Computed values

Q: What does DFT (PBEsol) give for L10 CoNi?
A: The compression modulus is 236 GPa.

Task: estimate the MACE-MPA-0 (machine-learned potential) result for Hf2ZrCrN4 (space group Pmm2).
Answer: compression modulus 237 GPa

Q: What does GFN1-xTB (tight binding) give for diamond cubic silicon?
A: The compression modulus is 84 GPa.
Experiment gives Si (Fd-3m) a bulk modulus of 98 GPa (isothermal).

Q: What does PET-OMat-S (machine-learned potential) give for NaCo4Sb12 (space group Im-3)?
A: The compression modulus is 80 GPa.

Q: What does GFN1-xTB (tight binding) give for wurtzite InAs (space group P63mc)?
A: The compression modulus is 53 GPa.
When InAs (zincblende, F-43m) is measured, the bulk modulus is 60 GPa.

Task: estimate the PET-OMAD-S (machine-learned potential) result for Ga6AlSb2As5 (space group Cm).
Answer: compression modulus 58 GPa

Task: estimate the DFT (PBE) result for TiNbSi2 (space group P4/mmm).
Answer: compression modulus 133 GPa

Q: What does Stillinger-Weber (force field) give for zinc-blende ZnS (space group F-43m)?
A: The compression modulus is 79 GPa.
Experimentally, it has a bulk modulus of 77 GPa (zincblende, low-temperature limit).

Q: What does DFT (PBEsol) give for cobalt aluminide (space group P213)?
A: The compression modulus is 179 GPa.
Experiment gives CoAl (Pm-3m) a bulk modulus of 162 GPa.

Task: estimate the MACE-MPA-0+D3(BJ) (machine-learned potential) result for wurtzite mercury selenide.
Answer: compression modulus 44 GPa
Measurements on HgSe (F-43m) find a bulk modulus of 53.8 GPa.

Q: What does PET-OMat-S (machine-learned potential) give for Cr2CO (space group R-3m) (remark: not the ground state)?
A: The compression modulus is 143 GPa.

Task: estimate the DFT (PBEsol) result for CuIn2O4 (space group Fd-3m).
Answer: compression modulus 146 GPa

Task: estimate the DFT (PBEsol) result for ordered In0.5Sc0.5N (space group R3m).
Answer: compression modulus 142 GPa

Task: estimate the DFT (PBE) result for Sn7Si (space group P-43m).
Answer: compression modulus 40 GPa

Task: estimate the MACE-MPA-0 (machine-learned potential) result for VHf2NbO8 (space group Cmm2).
Answer: compression modulus 190 GPa

Q: What does PET-OMAD-S (machine-learned potential) give for rock-salt titanium nitride?
A: The compression modulus is 283 GPa.
Measurements on it find a bulk modulus of 277 GPa.

Task: estimate the MACE-MPA-0 (machine-learned potential) result for Li2NbOsS6 (space group R-3).
Answer: compression modulus 60 GPa

Task: estimate the PET-OMat-S (machine-learned potential) result for Li2Zn4PtNi (space group R-3m).
Answer: compression modulus 95 GPa

Q: What does GFN1-xTB (tight binding) give for B3P2N (space group Cmc21)?
A: The compression modulus is 203 GPa.

Task: estimate the PET-OMat-S (machine-learned potential) result for NbMoRuCo (space group Pmmm).
Answer: compression modulus 230 GPa

Q: What does DFT (PBEsol) give for ordered Hf0.6Zr0.4N (space group I4/mmm)?
A: The compression modulus is 283 GPa.

Q: What does optB88-vdW give for GeBrI (space group P3m1)?
A: The compression modulus is 19 GPa.

Task: estimate the DFT (PBEsol) result for ZrSiO (space group P4/nmm).
Answer: compression modulus 186 GPa

Task: estimate the PET-OMAD-S (machine-learned potential) result for RuRhGa2 (space group Fm-3m).
Answer: compression modulus 202 GPa

Q: What does SevenNet-l3i5 (machine-learned potential) give for CuZn3O4 (space group C2/m)?
A: The compression modulus is 126 GPa.

Task: estimate the PBEsol+D3(BJ) result for MgCdPI (space group P3m1).
Answer: compression modulus 33 GPa

Q: What does MACE-MPA-0 (machine-learned potential) give for BiSbAs2O10 (space group P-1)?
A: The compression modulus is 55 GPa.

Q: What does DFT (PBE) give for cubic tungsten trioxide?
A: The compression modulus is 233 GPa.
In the lab, WO3 (P21/c) shows a bulk modulus of 27 GPa.

Task: estimate the MACE-MPA-0+D3(BJ) (machine-learned potential) result for TaSbO5 (space group Pm) (remark: doubtful).
Answer: compression modulus 189 GPa

Q: What does MACE-MPA-0 (machine-learned potential) give for MgZn4CdSe6 (space group C2)?
A: The compression modulus is 51 GPa.

Task: estimate the PET-OMat-S (machine-learned potential) result for W2PtNi (space group Pmmm).
Answer: compression modulus 257 GPa

Q: What does GFN1-xTB (tight binding) give for Al3PAs2 (space group P3m1)?
A: The compression modulus is 68 GPa.